PBE+D3(BJ) gives ZrSSe [P-3m1] an isotropic shear modulus μ (Hill approximation) of 24.88 GPa, a Young's modulus E in the Hill approximation of 62.25 GPa, a C11 of 126.1 GPa, a C12 of 51.56 GPa, a C13 of 7.54 GPa and a C33 of 49.15 GPa.
PBE gives TaNb3C2N2 [Cm] (remark: doubtful: it includes the strain energy of another functional's geometry) an E_form of -0.73 eV atom⁻¹.
PET-OMat-S (machine-learned potential) predicts that FeCoNi2 [Pmma] has an E_form of -0.06 eV atom⁻¹.
PET-MAD-S 1.6 (machine-learned potential) predicts that RuSi2 [Fm-3m] (remark: without LO-TO splitting) has a top zone-centre optical mode of 255 cm-1.
Experiment gives MnTe (P63/mmc) an ordered moment of 4.62 μB (single crystal, for Mn, 2 K, single-crystal neutron diffraction). PBE gives MnTe [P63/mmc] an average band velocity magnitude at EF of 3.363 10⁵ m/s and a largest local magnetic moment (spin contribution) of 3.672 μB.
PBE gives CdPbZr2S6 [Pmm2] a calculated E_gap of 0.65 eV.
Experimentally, Si3N4 (P63/m) at ambient pressure has a volume of 10.40 Å³/atom (295 K, diffraction). PET-MAD-S 1.6 (machine-learned potential) predicts that β-trisilicon tetranitride (at 4 GPa, initial structure P63) has an average volume per atom of 10.2 Å3/atom.
PBEsol predicts that periclase (magnesium monoxide) (+3% [111] uniaxial strain) has an average electron effective mass of 0.33 m₀.
LDA gives Mo3CrS4Se4 [P3m1] (-1.6% [11-20] uniaxial strain) a calculated E_gap of 0.00 eV.
MACE-MPA-0 (machine-learned potential) predicts that CaMgPt6O8 [Pm-3] (remark: without LO-TO splitting) has a top zone-centre optical mode of 525 cm-1.
LDA gives Na2MgCd [P63/mmc] an average volume per atom of 25.8 Å3/atom.
AM05 gives SrSc2TiO6 [R32] (remark: doubtful) a hole effective mass mh* harmonically averaged over directions of 1.586 m₀.
PET-OMAD-S (machine-learned potential) gives AgNaS [Cmcm] a Debye temperature derived from elastic moduli of 221.9 K.
SevenNet-0+D3(BJ) (machine-learned potential) gives Sc2AlN3 [I4/mmm] (+1% [110] uniaxial strain) a minimum optical phonon frequency ω_min at the Γ point (imaginary modes negative) of -132.5 cm-1.
PBEsol gives SnSiGe2 [I-42d] (ε_biax = -1.5% in the (001) plane) an average electron effective mass of 0.12 m₀.
HSE03 predicts that a sheet of HfSnSe4 (remark: doubtful: the step to a band edge, which was taken from another method's bands, may not hold here) has a work function Φ of 6.11 eV.
PBEsol gives a nanosheet of NbS2 (niobium(IV) sulfide) a minimum optical phonon frequency ω_min at the Γ point (imaginary modes negative) of 215.7 cm-1.
PBEsol0 gives Al2SeS [P-6m2] (+1.6% (0001) biaxial strain, out-of-plane dimension fixed) a calculated E_gap of 2.59 eV.
HSE06@PBE predicts that K2NaGaP2 [Ibam] (+1.5% [010] uniaxial strain) has a calculated E_gap of 1.96 eV.
In experiments on NaNbO3 (R3c), a = 5.486, c = 13.73 Å (84 K, diffraction). In experiments on NaNbO3 (orthorhombic, Pbcm), the density is 4.55 g/cm³. PBEsol predicts that N-phase sodium metaniobate has a unit-cell parameter a of 5.489 Å, a c of 13.71 Å, a crystal density of 4.563 g/cc and a ⟨dNN⟩ of 1.995 Å.
HSE06@PBE predicts that a nanosheet of Sn2SSe (εyy = +3.2%, other strain components zero, y in-plane and ⊥ shortest lattice vector) has an electron affinity χ of 3.22 eV.
Measurements on Sr2SnO4 (Cmce) find an optical gap of 4.6 eV (roughly, at an unstated temperature, by optical absorption). vdW-DF-cx gives Ruddlesden-Popper distrontium stannate [I4/mmm] a calculated min. direct gap of 3.325 eV.
LDA predicts that InGa3N4 [Cm] (ε_biax = -3% in the (100) plane) has an average volume per atom of 11.5 Å3/atom.
PBE gives Hg3Se2Te [P-3m1] an average volume per atom of 25.9 Å3/atom.